First-principles data

| compound | symmetry | case | method | result | observed |
|---|---|---|---|---|---|
| triclinic HgSbS₃ | P1̄ | 2D form, 1-layer-thick film | DFT-LDA | ionization energy 6.1 eV | - |
| monoclinic ordered Hf₀.₅Zr₀.₅Br₄ | P2 | Br-site S (site 2 of 4), 1 of 32 replaced | optB88-vdW | calculated width of the largest electronic gap close to E_F 1.947 eV; calculated energy gap between occupied and unoccupied states 0.400 eV | - |
| FeB-type HfSi | Pnma | (010) surface, 3.8 Å film | DFT (PBE) | mean nearest-neighbour (NN) spacing 2.585 Å; separation of the film's two opposite outermost atomic planes 2.173 Å; minimum interatomic distance 2.458 Å | - |
| orthorhombic titanium monosilicide (TiSi) | Cmmm | (100) slab, slab thickness = 5.4 Å | r²SCAN+rVV10 | work function 4.0 eV | - |
| tetragonal cadmium diarsenide (CdAs₂) | I4₁22 | - | r2SCAN meta-GGA | ΔE_f -0.2 eV/atom | formation enthalpy -4.2 kcal/mol, or -0.0607 eV/atom (298 K) |
| hexagonal gadolinium chloride (GdCl₃) | P6₃/m | - | MACE-MPA-0 (machine-learned potential) | atomic volume 25 Å³ per atom | volume 24.09 Å³/atom (diffraction) |
| monoclinic ordered Mg₀.₇₅Zn₀.₂₅O | C2/m | - | HSE06 hybrid DFT | calculated lowest direct bandgap 5.242 eV | - |
| K2PtCl6-type rubidium hexachlorotitanate | - | Ti-site W, 1 of 4 replaced | PET-OMat-S (machine-learned potential) | substitution energy E_sub 3.8 eV | - |